Simulation summary

With DFT (PBE), we obtain for SrMgOsO4 (space group I4mm) a DOS near EF (about ±0.2 eV) of 0.371 states/eV per atom.

With DFT (r2SCAN), we obtain for cinnabar (HgS) (space group P3221) a volume per atom of 25.4 A^3/atom. Experimentally, it has a volume of 23.55 Å³/atom (diffraction).

With SevenNet-0+D3(BJ) (machine-learned potential), we obtain for ordered Cd0.5Zn0.5S0.75Se0.25 (space group R3m) a C44 of 13.20 GPa, a Poisson's ratio (Voigt–Reuss–Hill average) of 0.375, a longitudinal sound velocity vl (polycrystalline) of 4.248 km s⁻¹, a transverse sound velocity vt of the polycrystalline aggregate of 1.900 km s⁻¹ and a Debye temperature (elastic) of 224.5 K.

Calculations on ordered Al0.5Ga0.5N (space group P3m1) with GW (G₀W₀@PBE) yield a calculated minimum vertical band gap of 4.307 eV.